First-principles data

formula; space group; functional; remark; result; measured
HoIr; Pm3̄m; revPBE; -; unit cell dimension a 3.429 Å; a = 3.383 Å (CsCl type)
Sc5Sn3; P63/mcm; revPBE; -; "unit cell dimension a 8.510 Å; unit-cell edge length c 6.147 Å"; a = 8.35, c = 6.055 Å (diffraction)
Th₃N₄; R3̄m; optB88-vdW; -; "unit cell dimension a 3.884 Å; unit-cell edge length c 27.422 Å"; a = 3.875, c = 27.39 Å (diffraction)
marcasite-type OsP₂; Pnnm; r2SCAN+D4; -; "unit cell dimension a 5.090 Å; b 5.895 Å; unit-cell edge length c 2.931 Å"; a = 5.101, b = 5.902, c = 2.918 Å (on the paper's own axes)
C14 HfMn₂; -; LAK; -; "unit cell dimension a 5.303 Å; unit-cell edge length c 8.509 Å"; a = 4.995, c = 8.213 Å (MgZn2 type, X-ray powder diffraction)
Li₂B₄O₇; I4₁cd; r2SCAN0; -; "unit cell dimension a 9.395 Å; unit-cell edge length c 10.413 Å"; a = 9.47, c = 10.26 Å (tetragonal)
Ca₁₂Al₁₄O₃₃; I4̄; rev-vdW-DF2; -; "unit cell dimension a 12.043 Å; unit-cell edge length c 11.941 Å"; -
Li₂In₂GeS₆; Cc; PBE0; -; "unit cell dimension a 12.300 Å; b 7.179 Å; unit-cell edge length c 12.244 Å; crystallographic angle β 109.97 degrees"; a = 12.165, b = 7.084, c = 12.131 Å (single crystal, 296 K, single-crystal diffraction, on the paper's own axes)
zero-dimensional perovskite Cs4PbBr6; R-3c; vdW-DF2; -; "unit cell dimension a 14.044 Å; unit-cell edge length c 17.705 Å"; a = 13.695, c = 17.303 Å (single crystal, single-crystal X-ray diffraction)
Ca2Mg5Si8O22(OH)2; C2/m; r2SCAN+rVV10; -; "unit cell dimension a 9.783 Å; b 17.980 Å; unit-cell edge length c 5.265 Å; crystallographic angle β 104.88 degrees"; -
ZrTe3O8; Ia-3; DFT (LDA); -; unit cell dimension a 11.012 Å; a = 11.308 Å (293 K, diffraction)
Ba₃ThSe₇; Imm2; DFT-PBE; -; "unit cell dimension a 5.868 Å; b 12.594 Å; unit-cell edge length c 9.618 Å"; -
KBiSe₂; R3̄m; HSE06+D3; -; "unit cell dimension a 4.186 Å; unit-cell edge length c 22.625 Å"; a = 4.264, c = 23.029 Å (298 K, synchrotron powder diffraction)
Ba₄Cu₃Ge₂₀; Pm3̄n; revTPSS; -; unit cell dimension a 10.629 Å; a = 10.676 Å (diffraction)
zinc-blende AlP; F-43m; RPBE; -; unit cell dimension a 5.544 Å; a = 5.467 Å
PbO; P4/nmm; RPBE; it relaxed far from the starting structure; "unit cell dimension a 4.113 Å; unit-cell edge length c 7.736 Å"; a = 3.97 Å (tP4)
mixed-valence perovskite CsAuCl₃; -; optB88-vdW; -; "unit cell dimension a 7.412 Å; unit-cell edge length c 10.885 Å"; a = 7.49, c = 10.87 Å (tetragonal perovskite superlattice)
CsLu₇Se₁₁; Cmce; RPBE; -; "unit cell dimension a 16.338 Å; b 14.147 Å; unit-cell edge length c 19.942 Å"; a = 15.849, b = 13.858, c = 19.509 Å (293 K, diffraction, on the paper's own axes)
LiOH; P4/nmm; revPBE; it relaxed far from the starting structure; "unit cell dimension a 3.645 Å; unit-cell edge length c 5.480 Å"; a = 3.549, c = 4.334 Å (tetragonal, single crystal, single-crystal neutron diffraction)
cristobalite-type BPO₄; -; rVV10; -; "unit cell dimension a 4.351 Å; unit-cell edge length c 6.713 Å"; a = 4.338, c = 6.651 Å (tetragonal, hydrothermally grown)
matlockite-type BiOBr; -; r2SCAN+D4; -; "unit cell dimension a 3.919 Å; unit-cell edge length c 8.274 Å"; a = 3.926, c = 8.103 Å (PbFCl type, 298 K)
L12 FePd3; Pm-3m; MS2; -; unit cell dimension a 3.837 Å; a = 3.852 Å (AuCu3 type, 296 K, partially ordered, 12% Pd on Fe sites, neutron powder diffraction)
CoPS3; C2/m; revPBE+D3; -; "unit cell dimension a 5.695 Å; b 9.850 Å; unit-cell edge length c 6.063 Å; crystallographic angle β 108.32 degrees"; a = 5.844, b = 10.127, c = 6.562 Å (monoclinic C2/m, diffraction, on the paper's own axes)
tetragonal BaC₂; -; r2SCAN0; -; "unit cell dimension a 4.371 Å; unit-cell edge length c 7.229 Å"; a = 4.394, c = 7.125 Å (powder, diffraction)